DFT results

r²SCAN predicts that Fe1 Sb1 Ti6 (P42/mnm) has a largest site-resolved magnetic moment of 2.56 μ_B, a spontaneous magnetization of 0.00 T, an abs(P(E_F)) of 0.0 % and an energy of the lowest non-ferromagnetic order relative to the ferromagnetic state of -44 meV per magnetic atom.

r²SCAN gives CsCl-type CeAl a largest site-resolved magnetic moment of 0.90 μ_B, a spontaneous magnetization of 0.00 T, an abs(P(E_F)) of 0.0 % and an energy of the lowest non-ferromagnetic order relative to the ferromagnetic state of -16 meV per magnetic atom. Measurements on CeAl (Cmcm) find an ordered moment of 1.72 μB (polycrystal, for Ce, neutron scattering) and a saturation moment per atom of 0.8 μB (in a saturating field, 2 K, magnetisation at 140 kOe).

HSE predicts that Li4IrO4 (Pmmm) has a largest site-resolved magnetic moment of 1.07 μ_B, a spontaneous magnetization of 0.00 T and an energy of the lowest non-ferromagnetic order relative to the ferromagnetic state of -347 meV per magnetic atom.

r²SCAN gives Ca3LaFe4O12 (Cm) a largest site-resolved magnetic moment of 3.29 μ_B, a spontaneous magnetization of 0.00 T, an abs(P(E_F)) of 0.0 % and an energy of the lowest non-ferromagnetic order relative to the ferromagnetic state of -30 meV per magnetic atom.

r²SCAN+U gives Fe1 O6 Sc3 (R32) a largest site-resolved magnetic moment of 3.96 μ_B, a spontaneous magnetization of 0.00 T and an energy of the lowest non-ferromagnetic order relative to the ferromagnetic state of -95 meV per magnetic atom.

r²SCAN predicts that Gd1 Rb1 Te4 (P4/nbm) has a largest site-resolved magnetic moment of 7.07 μ_B, a spontaneous magnetization of 0.00 T and an energy of the lowest non-ferromagnetic order relative to the ferromagnetic state of -3 meV per magnetic atom.

r²SCAN+U gives Mo2 Nb1 O6 (Pc) a largest site-resolved magnetic moment of 1.67 μ_B, a spontaneous magnetization of 0.00 T and an energy of the lowest non-ferromagnetic order relative to the ferromagnetic state of -6 meV per magnetic atom.

r²SCAN predicts that In1 O6 Ru1 Sr2 (P42/n) has a largest site-resolved magnetic moment of 1.59 μ_B, a spontaneous magnetization of 0.00 T and an energy of the lowest non-ferromagnetic order relative to the ferromagnetic state of -21 meV per magnetic atom.

r²SCAN predicts that H1 Mn2 Ni6 (P4/mmm) has a largest site-resolved magnetic moment of 3.66 μ_B, a spontaneous magnetization of 1.39 T, an abs(P(E_F)) of 33 % and an energy of the lowest non-ferromagnetic order relative to the ferromagnetic state of 92 meV per magnetic atom.

r²SCAN+U gives Co1 F6 Mn2 (P-1) a largest site-resolved magnetic moment of 4.25 μ_B, a spontaneous magnetization of 1.02 T and an energy of the lowest non-ferromagnetic order relative to the ferromagnetic state of -10 meV per magnetic atom.

r²SCAN gives Co4 In2 Nb1 Ta1 (P4/mmm) a largest site-resolved magnetic moment of 1.22 μ_B, a spontaneous magnetization of 0.40 T, an abs(P(E_F)) of 98 % and an energy of the lowest non-ferromagnetic order relative to the ferromagnetic state of 98 meV per magnetic atom.

GGA-PBE predicts that GdScF6 (Imma) has a largest site-resolved magnetic moment of 6.80 μ_B, a spontaneous magnetization of 0.00 T and an energy of the lowest non-ferromagnetic order relative to the ferromagnetic state of -1 meV per magnetic atom.

GGA-PBEsol gives Co1 S2 (C2/m) (remark: the magnetic order is undecided) a largest site-resolved magnetic moment of 0.43 μ_B, a spontaneous magnetization of 0.05 T, an abs(P(E_F)) of 20 % and an energy of the lowest non-ferromagnetic order relative to the ferromagnetic state of 1 meV per magnetic atom. Experiment gives Co1 S2 (pyrite, Pa-3) an ordered moment of 0.9 μB (for Co, 2 K) and a saturation moment per atom of 0.3 μB.

r²SCAN+U gives Ag1 Fe2 Na1 O4 (P63/mmc) a largest site-resolved magnetic moment of 4.01 μ_B, a spontaneous magnetization of 0.00 T and an energy of the lowest non-ferromagnetic order relative to the ferromagnetic state of -3 meV per magnetic atom.

r²SCAN+U+rVV10 predicts that Co1 F4 N2 O2 (P2/m) has a largest site-resolved magnetic moment of 3.07 μ_B, a spontaneous magnetization of 0.00 T and an energy of the lowest non-ferromagnetic order relative to the ferromagnetic state of -74 meV per magnetic atom.

r²SCAN gives BaPbMn2O6 (P63mc) a largest site-resolved magnetic moment of 2.41 μ_B, a spontaneous magnetization of 0.00 T and an energy of the lowest non-ferromagnetic order relative to the ferromagnetic state of -80.9 meV per magnetic atom.

r²SCAN+U predicts that Mn2 Mo1 O6 Ti1 (P1) has a largest site-resolved magnetic moment of 4.15 μ_B, a spontaneous magnetization of 0.00 T and an energy of the lowest non-ferromagnetic order relative to the ferromagnetic state of -42.3 meV per magnetic atom.

r²SCAN+U predicts that YNiMn2O6 (Pc) has a largest site-resolved magnetic moment of 3.35 μ_B, a spontaneous magnetization of 0.56 T, an abs(P(E_F)) of 100 % and an energy of the lowest non-ferromagnetic order relative to the ferromagnetic state of -28 meV per magnetic atom.

r²SCAN predicts that Bi1 Li1 O6 Tc2 (R-3) has a largest site-resolved magnetic moment of 1.60 μ_B, a spontaneous magnetization of 0.00 T and an energy of the lowest non-ferromagnetic order relative to the ferromagnetic state of -211 meV per magnetic atom.

r²SCAN+rVV10 predicts that Bi1 Na1 O6 Tc2 (R3) has a largest site-resolved magnetic moment of 1.54 μ_B, a spontaneous magnetization of 0.00 T and an energy of the lowest non-ferromagnetic order relative to the ferromagnetic state of -218 meV per magnetic atom.

r²SCAN+rVV10 gives C1 I3 Pa1 (C2/m) (remark: the magnetic order is undecided) a largest site-resolved magnetic moment of 0.75 μ_B, a spontaneous magnetization of 0.07 T, an abs(P(E_F)) of 100 % and an energy of the lowest non-ferromagnetic order relative to the ferromagnetic state of 0.4 meV per magnetic atom.

r²SCAN+U gives F11 K2 Ti3 (Amm2) a largest site-resolved magnetic moment of 0.70 μ_B, a spontaneous magnetization of 0.00 T and an energy of the lowest non-ferromagnetic order relative to the ferromagnetic state of -14.4 meV per magnetic atom.

r²SCAN+U predicts that Mn15 O16 Pb1 (I-42m) has a largest site-resolved magnetic moment of 4.00 μ_B, a spontaneous magnetization of 0.13 T and an energy of the lowest non-ferromagnetic order relative to the ferromagnetic state of -163 meV per magnetic atom.

r²SCAN predicts that cubic perovskite SrCrO3 has a largest site-resolved magnetic moment of 1.59 μ_B, a spontaneous magnetization of 0.00 T, an abs(P(E_F)) of 0.0 % and an energy of the lowest non-ferromagnetic order relative to the ferromagnetic state of -79 meV per magnetic atom. When SrCrO3 (tetragonal perovskite, P4/mmm) is measured, the ordered moment is 0.8 μB (for Cr, minority tetragonal phase).

r²SCAN predicts that N4 U2 V1 (I4/mmm) has a largest site-resolved magnetic moment of 0.90 μ_B, a spontaneous magnetization of 0.13 T and an abs(P(E_F)) of 52 %.

r²SCAN predicts that AgRhF6 (P-1) has a largest site-resolved magnetic moment of 0.69 μ_B, a spontaneous magnetization of 0.22 T and an energy of the lowest non-ferromagnetic order relative to the ferromagnetic state of 8 meV per magnetic atom.

r²SCAN+U predicts that Cl4 I1 Mn1 W1 (C2) has a largest site-resolved magnetic moment of 4.36 μ_B, a spontaneous magnetization of 0.00 T and an energy of the lowest non-ferromagnetic order relative to the ferromagnetic state of -181 meV per magnetic atom.

GGA-PBE gives F11 Gd3 Na2 (P1) a largest site-resolved magnetic moment of 6.83 μ_B, a spontaneous magnetization of 0.35 T and an energy of the lowest non-ferromagnetic order relative to the ferromagnetic state of 0.0 meV per magnetic atom.

r²SCAN+U gives O6 Ru1 Sr2 Ti1 (I4/m) a largest site-resolved magnetic moment of 1.12 μ_B, a spontaneous magnetization of 0.19 T, an abs(P(E_F)) of 100 % and an energy of the lowest non-ferromagnetic order relative to the ferromagnetic state of 58 meV per magnetic atom.

r²SCAN+rVV10 predicts that As1 Mn4 Rb1 S3 (I4mm) has a largest site-resolved magnetic moment of 3.94 μ_B, a spontaneous magnetization of 0.00 T and an energy of the lowest non-ferromagnetic order relative to the ferromagnetic state of -385 meV per magnetic atom.

r²SCAN+U gives Co1 O2 Rb1 (C222) a largest site-resolved magnetic moment of 2.76 μ_B, a spontaneous magnetization of 0.13 T and an energy of the lowest non-ferromagnetic order relative to the ferromagnetic state of -245.5 meV per magnetic atom.

r²SCAN+U+rVV10 predicts that Cl6 Cr1 Rb2 Sn1 (I4/mmm) (remark: the magnetic order is undecided) has a largest site-resolved magnetic moment of 3.46 μ_B, a spontaneous magnetization of 0.16 T, an abs(P(E_F)) of 100 % and an energy of the lowest non-ferromagnetic order relative to the ferromagnetic state of -0.2 meV per magnetic atom.